First-principles data

Q: What does DFT (PBEsol) give for Hf4C3N [Pm-3m, no. 221]?
A: The theoretical band gap Eg is 0.00 eV.

Task: estimate the BEEF-vdW result for LaCuSb [P-6m2, no. 187] (at the lattice parameters of LaPtSb).
Answer: in-plane ρλ product 17.88 10⁻¹⁶ Ω m² and c-axis resistivity–mean free path product 14.71 10⁻¹⁶ Ω m²

Q: What does DFT (PBEsol) give for W3Al4 [I4/mmm] (on the lattice of W3Si4)?
A: The lowest ω_opt(Γ) (< 0 if imaginary) is 90.88 cm^-1.

Task: estimate the HSE06 hybrid DFT result for Hf3VC4 [Pmmm, no. 47] (at the lattice parameters of Hf3TaC4).
Answer: theoretical band gap Eg 0.00 eV

Q: What does rev-vdW-DF2 give for RhPt2Zn [Cmmm, no. 65] ((001) biaxial strain, ε = -4.5%) (remark: doubtful)?
A: The mean density of states in a window of roughly ±0.2 eV centred on EF is 0.801 states/eV per atom.

Q: What does PET-OMat-S+D3(BJ) (machine-learned potential) give for K2HgBr3Cl [Cm]?
A: The bulk elastic modulus is 18 GPa.

Q: What does HSE06 hybrid DFT give for Sn2PtSe5S [Cm, no. 8] (remark: doubtful: it includes the strain energy of another functional's geometry)?
A: The ΔH_mix relative to Sn2PtSe6 (P-31m) and Sn2PtS6 (P-31m) is 2.770 meV/atom.

Q: What does r2SCAN meta-GGA give for MgSc2Cd [Fm-3m] (on the lattice of MgSc2In)?
A: The intrinsic resistivity at 300 K is 34.9 μΩ-cm.

Q: What does PET-MAD-S 1.6+D3(BJ) (machine-learned potential) give for Rb2SnCl4Br2 [I4/mmm]?
A: The bulk elastic modulus is 17 GPa.

Task: estimate the rigid-ion Morse (force field) result for spinel Ni2GeO4 ((001) biaxial strain, ε = -1%) (remark: without LO-TO splitting).
Answer: highest phonon wavenumber at q = 0 (without LO–TO splitting) 902 cm^-1

Task: estimate the PET-OMAD-S (machine-learned potential) result for CsLuRuH6 [F-43m, no. 216].
Answer: lowest ω_opt(Γ) (< 0 if imaginary) -421.8 cm^-1

Task: estimate the SOGGA result for thortveitite-type In2Si2O7 (+2% uniaxial strain parallel to [001]).
Answer: V/N 12.1 A^3/atom
Experiment gives unstrained In2Si2O7 (C2/m) a volume of 11.89 Å³/atom (300 K, diffraction).

Q: What does r2SCAN meta-GGA give for Zr4N3 [Cmmm]?
A: The calculated density is 6.975 g cm⁻³, the nearest-neighbor distance averaged over all atoms is 2.263 angstrom, the unit-cell edge length a is 6.475 angstrom, the length of lattice vector b is 9.164 angstrom, the unit cell dimension c is 3.265 angstrom and the average distance from the Zr site to the atoms in its nearest-neighbour shell is 2.282 angstrom.

Q: What does TM give for rock-salt LaO [Fm-3m, no. 225]?
A: The V/N is 16.9 A^3/atom.

Q: What does SCAN+rVV10 give for HfTeSe [C2/m, no. 12] (P = 4 GPa)?
A: The V/N is 25.2 A^3/atom.

Q: What does PET-MAD-S 1.6 (machine-learned potential) give for PtPbSe [Pca2_1, no. 29]?
A: The V/N is 22.3 A^3/atom.

Task: estimate the HSE06 hybrid DFT result for Mg2SiO4 [P-3m1] (+1% biaxial strain in the (0001) plane).
Answer: theoretical band gap Eg 6.57 eV
Measurements on unstrained Mg2SiO4 (forsterite, Pnma) find a band gap of 7.8 eV.

Task: estimate the PET-MAD-S 1.6 (machine-learned potential) result for ordered In0.8Ga0.2N [Immm, no. 71].
Answer: lowest ω_opt(Γ) (< 0 if imaginary) -182.5 cm^-1

Task: estimate the DFT (PBEsol) result for Ag3Co [I4/mmm, no. 139] (remark: not the ground state).
Answer: net magnetization 0.41 Bohr magnetons per atom

Task: estimate the r2SCAN meta-GGA result for ordered Hf1.5Zr0.5Sn [P-4m2, no. 115] ((001) biaxial strain, ε = -0.5%).
Answer: unit-cell edge length a 4.124 angstrom, unit cell dimension c 7.882 angstrom, calculated density 10.70 g cm⁻³, nearest-neighbor distance averaged over all atoms 2.916 angstrom, minimum first-shell distance around Zr 2.916 angstrom and longest center-to-vertex distance in the Zr coordination polyhedron 3.020 angstrom

Q: What does r2SCAN meta-GGA give for CdHg5S2Se4 [P1]?
A: The highest phonon frequency at q = 0 for the cell used in the calculation is 262.8 cm^-1 and the ΔH_mix relative to Cd3SSe2 (Cc) and Hg3SSe2 (Cc) is 0.236 meV/atom.

Q: What does SevenNet-0 (machine-learned potential) give for Rb2NaNbSe4 [I-42m, no. 121]?
A: The bulk elastic modulus is 14 GPa.

Q: What does r²SCAN+D3(BJ) give for H3OCl [R3m, no. 160]?
A: The theoretical band gap Eg is 5.99 eV.

Q: What does TM give for BP [P6_3/mmc, no. 194]?
A: The formation energy is 0.70 eV/atom.
In experiments on BP (phase not stated), the formation enthalpy is -27.6 kcal/mol (298 K, crystalline, fluorine bomb calorimetry).

Q: What does r2SCAN meta-GGA give for ordered ZrSi0.25Ge0.75Te0.5Se0.5 [Fmm2, no. 42]?
A: The V/N is 21.3 A^3/atom.

Q: What does AM05 give for TaNi2In [Fm-3m, no. 225] (remark: doubtful: it includes the strain energy of another functional's geometry)?
A: The formation energy is -0.21 eV/atom.

Task: estimate the r²SCAN+SOC result for Mo3RuCN [C2, no. 5].
Answer: mean density of states in a window of roughly ±0.4 eV centred on EF 0.629 states/eV per atom

Task: estimate the DFT (PBEsol) result for Ta3RuVN5 [P3m1, no. 156].
Answer: formation energy -0.85 eV/atom

Task: estimate the HSE06 hybrid DFT result for MgPbSe2 [P-3m1, no. 164].
Answer: theoretical Eg^dir 1.372 eV and hole effective mass mh* harmonically averaged over directions 0.273 m_e

Task: estimate the MACE-MPA-0 (machine-learned potential) result for Y2Si3Al3 [Pmmm].
Answer: formation energy -0.33 eV/atom

Task: estimate the r2SCAN meta-GGA result for MoP [Cmcm, no. 63].
Answer: mean density of states in a window of roughly ±0.2 eV centred on EF 0.554 states/eV per atom and average band velocity magnitude at EF 5.284 10⁵ m/s

Q: What does r²SCAN-L give for RuSeF [P3m1, no. 156] (at the lattice parameters of RuSF)?
A: The mean density of states in a window of roughly ±0.2 eV centred on EF is 0.516 states/eV per atom, the average band velocity magnitude at EF is 1.055 10⁵ m/s, the spin polarization P close to the Fermi level is -98.60 % and the maximum atom-resolved spin moment is 0.925 μ_B.